First-principles data

Q: What does PBE+D3(BJ) give for a 2D sheet of monoclinic Sn2S3Se (space group #6) (2 monolayers)?
A: The theoretical band gap is 0.96 eV.

Task: estimate the DFT-LDA result for a 2D sheet of orthorhombic Sb2Se3 (space group #62) (2 monolayers).
Answer: ionization energy 5.02 eV
Experimentally, Sb2Se3 (orthorhombic, Pbnm setting, Pnma) has an ionisation energy of 5.13 eV ((100) face, XPS valence band edge and secondary electron cut-off).

Q: What does MACE-MPA-0 (machine-learned potential) give for monoclinic Ru3Ga4 (space group #12)?
A: The volume is 17.8 Å³/atom.

Task: estimate the HSE06@PBE result for the (10-10) surface plane of AlN (8.0 Å slab).
Answer: theoretical band gap 3.86 eV
In the lab, bulk AlN (hexagonal, P63mc) shows a band gap of 6.0 eV.

Q: What does rVV10 give for trigonal W2Ta2S3Te3Se2 (space group #156)?
A: The density is 8.270 g/cm³, the mean distance to the nearest neighbour is 2.602 Å, the lattice constant a is 3.454 Å, the lattice constant c is 26.56 Å, the mean distance from Se to its 3 nearest neighbours is 2.594 Å and the mean distance from Te to its 3 nearest neighbours is 2.796 Å.

Q: What does GGA-PBE give for a neutral boron vacancy in AlB2-type TiB2 (24-atom supercell, B-rich conditions)?
A: The formation energy is 3.55 eV.

Task: estimate the GGA-PBEsol result for a gallium substitutional on silicon (site 2 of 2) in monoclinic GeSi2N4 (space group #11) (1-in-8 replacement).
Answer: lattice constant a 7.819 Å, lattice constant b 2.984 Å, lattice constant c 7.851 Å, mean distance from the doped site to its 4 nearest neighbours 1.869 Å and change in volume per atom 2.257 %

Q: What does GLLB-SC give for the (110) surface plane of GaP (5.8 Å slab)?
A: The theoretical smallest direct gap is 1.789 eV.
In experiments on bulk GaP (F-43m), the smallest direct gap is 2.9 eV (0 K).

Task: estimate the DFT-LDA result for a chlorine substitutional on nitrogen in rhombohedral Ti4C3N (space group #166) (1-in-4 replacement).
Answer: density of states within about 0.4 eV of the Fermi level 0.273 states/eV per atom

Task: estimate the vdW-DF-cx result for a neutral cesium vacancy (12-fold site) in trigonal Cs3ScV2O8 (space group #164) (28-atom supercell, referenced to the pure elements) (remark: doubtful: it includes the strain energy of another functional's geometry).
Answer: formation energy 5.17 eV

Task: estimate the WC result for the (100) surface plane of orthorhombic W2MoSi6 (space group #69) (4.5 Å slab).
Answer: work function 4.49 eV

Q: What does GGA-PBEsol give for orthorhombic Al5InAs4Sb2 (space group #21)?
A: The density is 4.256 g/cm³, the mean distance to the nearest neighbour is 2.521 Å, the lattice constant a is 5.909 Å, the lattice constant b is 17.72 Å, the lattice constant c is 5.909 Å and the mean distance from In to its 4 nearest neighbours is 2.635 Å.

Q: What does PET-OMat-S (machine-learned potential) give for the (010) surface plane of orthorhombic Mn3S2Se (space group #71) (9.8 Å slab)?
A: The surface energy is 0.27 J/m2.

Q: What does r²SCAN give for orthorhombic Sc2InAlN4 (space group #47) (remark: doubtful: it includes the strain energy of another functional's geometry)?
A: The energy of mixing from Sc3AlN4 and In3AlN4 in the Pmmm structure is 11.03 meV/atom.

Q: What does GGA-PBEsol give for cubic B4SbP3 (space group #215)?
A: The birefringence (extraordinary less ordinary index) is 0.000.

Task: estimate the GGA-PBEsol result for a nitrogen substitutional on carbon (next to 3 Si and 1 Sn) in trigonal GeSi3C3Sn (space group #156) (16.7% N-doped).
Answer: density of states within about 0.4 eV of the Fermi level 0.196 states/eV per atom

Task: estimate the PBE+D3(BJ) result for a neutral bismuth antisite on the tellurium site in hexagonal BiTeCl (space group #186) (biaxially strained by -1% in the (0001) plane (ordered-cell indices), supercell of 24 atoms).
Answer: theoretical widest gap near the Fermi level 0.995 eV and theoretical gap between filled and empty levels 0.000 eV
Experiment gives BiTeCl (P63mc) a band gap of 0.77 eV (an absorption edge that doping may raise slightly, at 5 K, by infrared transmission, on thin flakes).

Task: estimate the GGA-PBEsol result for rhombohedral SnSi7 (space group #146).
Answer: lattice constant a 9.645 Å, lattice constant c 5.741 Å, density 3.396 g/cm³, mean distance to the nearest neighbour 2.379 Å and mean distance from Sn to its 4 nearest neighbours 2.614 Å

Q: What does GGA-PBE give for hexagonal HfWN2 (space group #187)?
A: The formation energy is -0.84 eV/atom.

Q: What does r2SCAN+rVV10 give for In2AlGaN4 (space group Pm) (remark: doubtful: it includes the strain energy of another functional's geometry)?
A: The energy of mixing from InGaN2 and InAlN2 in the Pm structure is 0.508 meV/atom.

Task: estimate the GGA-PBEsol result for the (100) surface plane of tetragonal Ir2Pd (space group #139) (5.5 Å slab) (remark: doubtful: it includes the strain energy of another functional's geometry).
Answer: surface energy 2.92 J/m2

Task: estimate the GGA-PBEsol result for orthorhombic In2SeS (space group #31).
Answer: hole mass (harmonic mean over directions) 0.617 m_e

Q: What does GGA-PBEsol give for a neutral titanium antisite on the strontium site in cubic SrTiO3 (40-atom supercell, referenced to the pure elements)?
A: The formation energy is 5.01 eV.

Task: estimate the r2SCAN+SOC result for Hf substituting for W in WMoGe2Si2 (space group Amm2) (16.7% Hf).
Answer: density of states within about 0.4 eV of the Fermi level 0.219 states/eV per atom

Q: What does TPSS give for a neutral cadmium self-interstitial in rhombohedral CdSnAs2 (space group #166) (periodic cell with 28 atoms)?
A: The density of states within about 0.4 eV of the Fermi level is 0.436 states/eV per atom.

Task: estimate the GGA-PBEsol result for the (100) surface plane of tetragonal IrPdGe (space group #129) (7.8 Å slab).
Answer: theoretical band gap 0.00 eV

Q: What does r²SCAN give for a boron substitutional on carbon in trigonal Si5C (space group #156) (1-in-4 replacement)?
A: The density of states within about 0.4 eV of the Fermi level is 0.103 states/eV per atom.

Q: What does GGA-PBEsol give for Cd3Hg3SeS2Te3 (space group Cm)?
A: The density is 6.726 g/cm³, the mean distance to the nearest neighbour is 2.615 Å, the lattice constant a is 7.620 Å, the lattice constant b is 13.21 Å, the lattice constant c is 7.623 Å and the β of the conventional cell is 109.4 °.

Q: What does r²SCAN give for M'-type LuTaO4?
A: The mean distance from Lu to its 6 nearest neighbours is 2.269 Å.

Task: estimate the r²SCAN result for a neutral tellurium vacancy (next to 3 Nb) in hexagonal NbMoTe4 (space group #187) (periodic cell with 24 atoms).
Answer: density of states within about 0.4 eV of the Fermi level 0.257 states/eV per atom

Q: What does GGA-PBE give for the (10-10) surface plane of hexagonal PdNiSi (space group #189) (15.9 Å slab)?
A: The work function is 4.71 eV.

Task: estimate the GGA-PBEsol result for a neutral rhodium vacancy in corundum-type Rh2O3 (40-atom supercell, Rh-rich conditions) (remark: doubtful).
Answer: formation energy 1.00 eV